Fe<sub>2</sub>Co<sub>2</sub>N in #123, +1.6% biaxial strain in the (001) plane, other dimensions held by r2SCAN meta-GGA => DOS within ~0.2 eV of E<sub>F</sub> 0.803 states/eV per atom, DOS spin polarization near E<sub>F</sub> -77.09 %, maximum spin magnetic moment on a single atom 2.824 μB
In2AlPSb2 in C2/m, at 2 GPa by DFT (PBE) => lattice parameter along the a axis 6.095 Å, lattice parameter b 5.790 Å, lattice constant c 17.18 Å, crystal density 5.820 g/cm3, average nearest-neighbour interatomic distance 2.651 Å, shortest In–X distance (X in the first shell) 2.727 Å
Mn<sub>2</sub>AlSb in #4, -0.8% biaxial strain in the (100) plane by PET-OMat-S (machine-learned potential) => strain energy per atom 1.180 meV per atom, average of the two in-plane principal stresses (tension taken as positive) -1.555 GPa
CdZnO2 in R-3m by DFT (PBE) => DOS within ~0.2 eV of E<sub>F</sub> 0.018 states/eV per atom, total energy with respect to the R3m structure 51.67 meV per atom, G<sub>VRH</sub> 62.67 GPa, Young's modulus E in the Hill approximation 166.3 GPa, ν<sub>VRH</sub> 0.326, longitudinal wave velocity of the polycrystalline aggregate 5.707 km/s
Pb3ZrTi2O9 in Pm by rSCAN (remark: doubtful: it includes the strain energy of another functional's geometry) => ΔH<sub>f</sub> -2.66 eV per atom
GaAs by PBE+D3(BJ) => bulk modulus B 68 GPa [observed: bulk modulus = 75.5 GPa (zincblende, 300 K)]
LiMnO<sub>2</sub> in #70 by r2SCAN meta-GGA => maximum spin magnetic moment on a single atom 3.670 μB [observed: LiMnO2 (Pmmn): ordered moment = 3.69 μB (for Mn, 11 K, neutron powder diffraction)]
Fe<sub>5</sub>Pt<sub>3</sub>Ni<sub>2</sub> in #123, at 10 GPa by DFT (PBEsol) => DOS within ~0.2 eV of E<sub>F</sub> 0.697 states/eV per atom, DOS spin polarization near E<sub>F</sub> -37.48 %, maximum spin magnetic moment on a single atom 2.677 μB